DFT results

CdMgS2 (P4/mmm); WC (remark: without LO-TO splitting); highest-frequency Γ mode without LO–TO splitting: 274 cm-1
NaYSeTe (I212121), -1.6% biaxial strain in the (001) plane; DFT-r2SCAN (remark: without LO-TO splitting); highest-frequency Γ mode without LO–TO splitting: 226 cm-1
L12 Au3Ni (Pm-3m); optB86b-vdW (remark: without LO-TO splitting); highest-frequency Γ mode without LO–TO splitting: 172 cm-1
1T-palladium diselenide; rVV10 (remark: without LO-TO splitting); highest-frequency Γ mode without LO–TO splitting: 210 cm-1; vs expt.: PdSe2 (orthorhombic puckered pentagonal layered, Pbca): highest zone-centre phonon = 271.5 cm⁻¹ (300 K, Raman)
MoAu3Zn2 (P4/mmm, no. 123); DFT-PBEsol (remark: without LO-TO splitting); highest-frequency Γ mode without LO–TO splitting: 193 cm-1
ordered GaP0.25As0.5Sb0.25 (P-42m, no. 111); PET-OMAD-S (machine-learned potential) (remark: without LO-TO splitting); highest-frequency Γ mode without LO–TO splitting: 322 cm-1
NbIr2 (I4/mmm, no. 139); DFT-r2SCAN (remark: without LO-TO splitting); highest-frequency Γ mode without LO–TO splitting: 179 cm-1
Ti2MoAlN2 (Imm2, no. 44), under 4 GPa; DFT-PBEsol (remark: without LO-TO splitting); highest-frequency Γ mode without LO–TO splitting: 690 cm-1
ordered ZnSn0.5Si0.5As2 (I-42m, no. 121), under 0.5 GPa; DFT (LDA) (remark: without LO-TO splitting); highest-frequency Γ mode without LO–TO splitting: 413 cm-1
ordered Sn0.25Si0.125Ge0.625 (Cm, no. 8), +3% biaxial strain parallel to (001); vdW-DF2 (remark: without LO-TO splitting); highest-frequency Γ mode without LO–TO splitting: 297 cm-1
CaMg5As4 (P-3m1), -3% biaxial strain in the (10-10) plane; DFT-r2SCAN (remark: without LO-TO splitting); highest-frequency Γ mode without LO–TO splitting: 304 cm-1
CuGa3Sb2Te2 (P-4m2, no. 115); PET-MAD-S 1.6 (machine-learned potential) (remark: without LO-TO splitting); highest-frequency Γ mode without LO–TO splitting: 225 cm-1